hybrid DFT (HSE06) run on MgCdSTe [I212121, No. 24], As atom occupying a S lattice site, site fraction 1/8 (remark: doubtful: it includes the strain energy of another functional's geometry) finished: substitution energy = 2.48 eV
r2SCAN+D3(BJ) run on 3R-moly disulfide, Se atom occupying a Mo lattice site, site fraction 1/12 finished: cell length a = 3.214 Å, lattice parameter c = 18.27 Å, average of the 6 shortest interatomic distances from the doping site = 2.504 Å, ΔV/V (per-atom volumes) = 1.830 %
DFT (PBEsol) run on huntite-type LaFe3B4O12, neutral Fe vacancy, 40-atom simulation cell (remark: not the ground state) finished: cell spin magnetic moment = 21.94 Bohr magnetons, maximum atom-resolved spin moment = 3.791 Bohr magnetons
hybrid DFT (HSE06) run on Mg2Sc6N [Fm-3m], (111) surface, 10.4 Å film finished: average DOS within approximately ±0.2 eV of the Fermi level = 0.850 states/eV per atom
hybrid DFT (HSE06) run on In3Al2P4As [C2, No. 5], (100) facet, 18.2 Å thin film finished: calculated band gap E_g = 1.13 eV
rVV10 run on AgBrCl [Cm], sheet, 1 layer finished: cleavage energy = 0.38 J/m²
DFT (r2SCAN) run on ZrRuCoGa [F-43m, No. 216], (110) facet, 8.6 Å thin film finished: average DOS within approximately ±0.2 eV of the Fermi level = 0.548 states/eV per atom
hybrid DFT (HSE06) run on Zr3Ti3CoSe2 [P-62m, No. 189], Cl atom occupying a Se lattice site, 16.7% Cl doping finished: average DOS within approximately ±0.4 eV of the Fermi level = 0.488 states/eV per atom
PET-OMAD-S (machine-learned potential) run on Y3PtAuAgIn3 [P3], neutral Y interstitial, 27-atom cell, from the pure elements finished: formation enthalpy = 3.57 eV
HSEsol run on tetragonal iron hemiboride [I4/mcm, No. 140] finished: average DOS within approximately ±0.4 eV of the Fermi level = 0.309 states/eV per atom, spin polarization around the Fermi energy = -22.77 %, maximum atom-resolved spin moment = 2.828 Bohr magnetons [experiment: ordered moment = 1.9 μB (tetragonal CuAl2-type, for Fe)]
PBEsol+DMFT run on A15 Nb3Pt finished: maximum PM-phase persistent d-shell moment = 0.151 Bohr magnetons, instantaneous d-shell moment (maximum over sites) = 1.737 Bohr magnetons
TM run on CrIr2 [P-62m, No. 189], (10-10) facet, 12.4 Å thin film (remark: doubtful: it includes the strain energy of another functional's geometry) finished: surface formation energy = 3.08 J/m²